{"compound": "IrAu8", "space_group": "I4/mmm, tetragonal", "system": "Cu replacing Au (CuAu) (next to 11 Au and 1 Ir), 4.17% Cu doping", "method": "r²SCAN+D3(BJ)-ATM+SOC", "D(E) averaged from about 0.4 eV below to about 0.4 eV above E_F [states/eV per atom]": 0.534}
{"compound": "Hf3Se2Te4", "space_group": "P3m1, trigonal", "system": "neutral Te antisite on the Se site (TeSe) (site 2 of 2), 36 atoms/cell", "method": "r²SCAN+D3(BJ)", "remark": "doubtful", "D(E) averaged from about 0.4 eV below to about 0.4 eV above E_F [states/eV per atom]": 0.153}
{"compound": "RhAl2", "space_group": "Fm-3m", "method": "DFT-PBEsol", "D(E) averaged from about 0.4 eV below to about 0.4 eV above E_F [states/eV per atom]": 0.451}
{"compound": "RuCo3Cu2", "space_group": "Amm2, orthorhombic", "system": "neutral missing Co atom (VCo) (next to 4 Co, 4 Cu and 4 Ru), 36 atoms/cell", "method": "GAM", "D(E) averaged from about 0.4 eV below to about 0.4 eV above E_F [states/eV per atom]": 0.985, "spin polarization near the Fermi level [%]": -42.20, "total magnetic moment per cell [μB]": 33.24, "largest local magnetic moment (spin contribution) [μB]": 1.866}
{"compound": "Ta9VMo6", "space_group": "Cm, monoclinic", "system": "short dopant–dopant distance", "method": "DFT-HSE06", "D(E) averaged from about 0.4 eV below to about 0.4 eV above E_F [states/eV per atom]": 0.751}
{"compound": "Hf6FeNi", "space_group": "C2/m, monoclinic", "system": "neutral missing Fe atom (VFe), 32 atoms/cell", "method": "r²SCAN+rVV10", "D(E) averaged from about 0.4 eV below to about 0.4 eV above E_F [states/eV per atom]": 1.023}
{"compound": "Ir2InGa", "space_group": "P4/mmm, tetragonal", "system": "Tl replacing Ga (TlGa), 1 of 8 replaced", "method": "DFT-r2SCAN", "D(E) averaged from about 0.4 eV below to about 0.4 eV above E_F [states/eV per atom]": 0.306}
{"compound": "Zr4NiZn3", "space_group": "P4/mmm", "method": "DFT-PBEsol", "D(E) averaged from about 0.4 eV below to about 0.4 eV above E_F [states/eV per atom]": 0.778}
{"compound": "WIrO6", "space_group": "Fm-3m", "method": "DFT (LDA)", "D(E) averaged from about 0.4 eV below to about 0.4 eV above E_F [states/eV per atom]": 0.510}
{"compound": "Sc2AlSi2", "space_group": "C2/m, monoclinic", "system": "Sb replacing Si (SbSi), 1 of 12 replaced", "method": "DFT-HSE06", "D(E) averaged from about 0.4 eV below to about 0.4 eV above E_F [states/eV per atom]": 0.351}
{"compound": "Ba4CaZn", "space_group": "P4/mmm, tetragonal", "method": "DFT-r2SCAN", "D(E) averaged from about 0.4 eV below to about 0.4 eV above E_F [states/eV per atom]": 1.319, "Voigt–Reuss–Hill shear modulus [GPa]": 6.98, "Hill Young's modulus E_H [GPa]": 17.52, "second-order elastic constant C11 [GPa]": 26.49, "second-order elastic constant C12 [GPa]": 2.05, "second-order elastic constant C13 [GPa]": 8.27}
{"compound": "Mn3Pt", "space_group": "Pm-3m, cubic", "method": "HSEsol", "D(E) averaged from about 0.4 eV below to about 0.4 eV above E_F [states/eV per atom]": 0.440, "spin polarization near the Fermi level [%]": -45.67, "largest local magnetic moment (spin contribution) [μB]": 4.316, "experiment": "ordered moment 3 μB (for Mn, give or take 0.3, at 77 K, by neutron diffraction, on a powder)"}
{"compound": "Hf4CuS8", "space_group": "I-4m2, tetragonal", "method": "AM05", "D(E) averaged from about 0.4 eV below to about 0.4 eV above E_F [states/eV per atom]": 0.290}
{"compound": "Ti2CoCu3Al2", "space_group": "Pm, monoclinic", "system": "In replacing Al (InAl) (5-fold site), 12.5% In doping", "method": "DFT-r2SCAN", "D(E) averaged from about 0.4 eV below to about 0.4 eV above E_F [states/eV per atom]": 0.638}
{"compound": "PdAu", "space_group": "C2/m", "system": "neutral O interstitial, 36-atom cell", "method": "HSEsol", "D(E) averaged from about 0.4 eV below to about 0.4 eV above E_F [states/eV per atom]": 0.408}
{"compound": "MgCr5Se8", "space_group": "I-4m2, tetragonal", "method": "DFT (LDA)", "D(E) averaged from about 0.4 eV below to about 0.4 eV above E_F [states/eV per atom]": 0.313, "spin polarization near the Fermi level [%]": 97.60, "largest local magnetic moment (spin contribution) [μB]": 3.782}
{"compound": "Zr4CuP", "space_group": "P4/mcc, tetragonal", "system": "S replacing P (SP), 1 of 4 replaced", "method": "DFT-PBEsol", "D(E) averaged from about 0.4 eV below to about 0.4 eV above E_F [states/eV per atom]": 0.875}
{"compound": "Ta2V3Sn", "space_group": "P63/mmc, hexagonal", "method": "BEEF-vdW", "D(E) averaged from about 0.4 eV below to about 0.4 eV above E_F [states/eV per atom]": 1.139}
{"compound": "PdAuAg4", "space_group": "C2/m, monoclinic", "system": "neutral missing Ag atom (VAg) (next to 7 Ag, 2 Au and 3 Pd), 36 atoms/cell", "method": "DFT-r2SCAN", "D(E) averaged from about 0.4 eV below to about 0.4 eV above E_F [states/eV per atom]": 0.263}
{"compound": "CuHf2Bi3", "space_group": "P-4m2, tetragonal", "system": "Hg replacing Cu (HgCu), 1 of 4 replaced", "method": "MGGAC", "D(E) averaged from about 0.4 eV below to about 0.4 eV above E_F [states/eV per atom]": 0.518}
{"compound": "IrGe4", "space_group": "P3121, trigonal", "system": "Sc replacing Ir (ScIr), 1 of 6 replaced", "method": "DFT-r2SCAN", "D(E) averaged from about 0.4 eV below to about 0.4 eV above E_F [states/eV per atom]": 0.292}
{"compound": "In2Ag12AlGa", "space_group": "I4/mmm, tetragonal", "method": "DFT-r2SCAN", "D(E) averaged from about 0.4 eV below to about 0.4 eV above E_F [states/eV per atom]": 0.290, "mixing energy relative to InAg6Al and InAg6Ga in the P4/mmm structure [meV atom⁻¹]": 0.798}
{"compound": "Mo5B2P", "space_group": "I4/mcm, tetragonal", "system": "Ta replacing Mo (TaMo) (site 3 of 3), 5% Ta doping", "method": "DFT-r2SCAN", "D(E) averaged from about 0.4 eV below to about 0.4 eV above E_F [states/eV per atom]": 0.599}
{"compound": "Y6GaTe5", "space_group": "C2/m, monoclinic", "system": "neutral missing Y atom (VY) (site 1 of 2), 36 atoms/cell", "method": "DFT (LDA)", "D(E) averaged from about 0.4 eV below to about 0.4 eV above E_F [states/eV per atom]": 0.391}
{"compound": "Y5S7", "space_group": "C2/m", "method": "DFT-PBEsol", "D(E) averaged from about 0.4 eV below to about 0.4 eV above E_F [states/eV per atom]": 0.174}
{"compound": "La2Au3AgAl4", "space_group": "C222", "system": "Pb substituting for Al (site 2 of 3), 1 in 12", "method": "BEEF-vdW", "D(E) averaged from about 0.4 eV below to about 0.4 eV above E_F [states/eV per atom]": 0.548}
{"compound": "TaNb2VN4", "space_group": "P3m1, trigonal", "method": "DFT (LDA)", "D(E) averaged from about 0.4 eV below to about 0.4 eV above E_F [states/eV per atom]": 0.182}
{"compound": "Zr2WMoS8", "space_group": "Pmm2", "system": "Se substituting for S (next to 2 Mo and 1 Zr), 1 in 16", "method": "r²SCAN+D3(BJ)", "D(E) averaged from about 0.4 eV below to about 0.4 eV above E_F [states/eV per atom]": 0.500}
{"compound": "Hf7TiIr4", "space_group": "Cm, monoclinic", "system": "far configuration", "method": "DFT-HSE06", "D(E) averaged from about 0.4 eV below to about 0.4 eV above E_F [states/eV per atom]": 0.274}
{"compound": "Nb5Te", "space_group": "Cmmm, orthorhombic", "method": "optB86b-vdW", "D(E) averaged from about 0.4 eV below to about 0.4 eV above E_F [states/eV per atom]": 0.813}
{"compound": "TiPt4Pd3Si8", "space_group": "Pm, monoclinic", "system": "neutral missing Si atom (VSi) (site 2 of 8), 32 atoms/cell", "method": "DFT-HSE06", "D(E) averaged from about 0.4 eV below to about 0.4 eV above E_F [states/eV per atom]": 0.268}
{"compound": "SrCuZn3", "space_group": "C2/c, monoclinic", "system": "Ba replacing Sr (BaSr), 1 of 6 replaced", "method": "r²SCAN+SOC", "D(E) averaged from about 0.4 eV below to about 0.4 eV above E_F [states/eV per atom]": 0.501}